Within a Pourbaix diagram (r²SCAN, with tabulated energies of ions and oxides), Tl2Hg3Te4 (C2/c) is found to have a max. dissolved or volatilized atom fraction (O and H not counted, pH 7, E = −0.7 to 0.7 V) of 67 %, a volume ratio of oxygen-containing solid products to the parent phase at its least stable potential between −0.7 and 0.7 V at pH 7 of 0.0 and a maximum aqueous decomposition free energy ΔG_pbx between −0.7 and 0.7 V at pH 7 of 0.38 eV/atom. TmAg2Tl (Fm-3m) was studied in r²SCAN, where its theoretical density equals 11.73 g/cc, its formation energy ΔEcp relative to the most competing phases equals 25 meV/atom and its DOS at the Fermi level equals 0.30 per eV per atom. Within r²SCAN, TcO2 (#136) is found to have a volume of 11.1 Å³/atom. Tl2ZnS4 (#227) was studied in HSE06+D3, where its calculated band gap equals 1.10 eV. Within PBE, Zn3Ga2Te2O12 (C2) is found to have a theoretical density of 5.52 g/cc, a formation energy ΔEcp relative to the most competing phases of 16 meV/atom and an energy of cohesion of 4.00 eV/atom. PdBi2 (#205) was studied in r²SCAN, where its theoretical density equals 11.21 g/cc, its formation energy ΔEcp relative to the most competing phases equals 28 meV/atom, its energy of cohesion equals 3.07 eV/atom and its DOS at the Fermi level equals 0.37 per eV per atom. As measured, PdBi2 (α, C2/m) has a density of 11.65 g/cm³ (X-ray density). Within PBE, LiMn5Ge2 (#160) is found to have a theoretical density of 7.28 g/cc, a formation energy ΔEcp relative to the most competing phases of 55 meV/atom, an energy of cohesion of 3.65 eV/atom and a DOS at the Fermi level of 0.71 per eV per atom. MgP2O6 (#21) was studied in HSE06, where its volume equals 14.4 Å³/atom.